DFT results

- YbCuSb in P6$_3$/mmc: DFT (r2SCAN) magnetic moment 0.00 μB per atom
- Sr$_6$Mg$_7$H$_{26}$ in C2/m: DFT (r2SCAN) computed least direct gap 3.84 eV
- ZnGaPS in R3m, (11-20) slab: HSE06, with the vacuum from r2SCAN+rVV10 ionisation energy by HSE06 6.04 eV, electron affinity by HSE06 3.26 eV
- tetragonal lithium metaborate: DD-r2SCANH computed band gap 11.44 eV; vs experimental value: LiBO2 (P21/c): optical gap 7.56 eV (vacuum-UV transmission cutoff)
- LiSr$_2$Cu$_3$Se$_4$ in Pm: r2SCAN+rVV10 formation energy -1.18 eV per atom
- CsLaCdSe$_3$ in Cmcm, point defect V$_{Cd}^{×}$: r2SCAN+rVV10 change of the net moment by a vacancy 0.00 μB
- La$_2$LuYO$_6$ in P2$_1$/c, point defect O$_{i}$: DFT (r2SCAN) binding energy of one added O atom -0.59 eV, volume that one added O atom takes up 9.6 Å³, change of the cell's net moment with one O atom added 0.00 μB
- BaIr in P4/nmm: DFT-PBE formation energy 0.18 eV per atom
- LiTlO$_2$ in R-3m, (01-18) slab: r2SCAN+rVV10 (remark: perhaps lowered by a distortion) surface energy 0.36 J/m²
- KBaCaPt in P3m1: DFT (r2SCAN) formation energy -0.49 eV per atom
- cubic antiperovskite Ca3AuN(110) surface: r2SCAN+rVV10 surface energy 0.91 J/m²
- configuration 276022 of 4 Cl plus 2 extra Si on Si(001): our DFT code (PBEsol) energy from the start -0.77 eV
- Ga$_{18}$In$_{18}$N$_{36}$:Hg (10 nm thick): VASP (HSE06 on PBE+U geometries) level above the valence edge 0.7562 eV, barrier to electron capture 0.249 eV, log10 of the SRH lifetime -6.90 s
- ZnBeSe$_2$ in Pna2$_1$, point defect Cl$_{Se}$: the study of a defect (r2SCAN+rVV10, against HSE06's band edges) defect's formation energy in mid-gap, under the growth that favours it 1.32 eV
- CsKTl$_2$Cl$_4$ in I4mm: r2SCAN+rVV10 volume 29.4 Å³ per atom
- CsLuO$_2$ in P2$_1$/m: DFT (r2SCAN) volume 20.6 Å³ per atom
- MnCl2 in Pmmn: r2SCAN+rVV10 volume 22.6 Å³ per atom
- PbAlF$_5$ in P2/c: an optimally tuned hybrid with spin-orbit coupling computed band gap 8.47 eV
- Zr$_3$Co$_3$SnBi$_2$ in I-4m2: DFT (r2SCAN) formation energy -0.41 eV per atom
- YBS$_3$ in Pna2$_1$, point defect P$_{S}$: the study of a defect (r2SCAN+rVV10, against HSE06's band edges) defect's formation energy in mid-gap, under the growth that favours it 2.32 eV
- MoS2: monolayer MoS2 with 3 Mo removed, structure 11006e: our DFT code (PBEsol) energy from the start 5.26 eV
- Cs4Mo3O10(OH)2 in P-1: DFT (r2SCAN) density 4.00 g/cm³, energy above competing phases 21 meV/atom, cohesive energy 4.85 eV/atom
- HgZn2F6 in P-31m: r2SCAN+rVV10 holes' distance to the next band at their edge 0.00 eV, holes' least distance to the next band, among the states near their edge 0.00 eV, distance from the electrons' edge to the other spin's 0.00 eV, distance from the holes' edge to the other spin's 0.00 eV
- Mg2Si in Pnma: DFT (r2SCAN) density 2.17 g/cm³, energy above competing phases 89 meV/atom, cohesive energy 2.81 eV/atom, states at Fermi level 0.12 per eV per atom; vs experimental value: Mg2Si (cubic, Fm-3m): density 1.94 g/cm³ (298 K)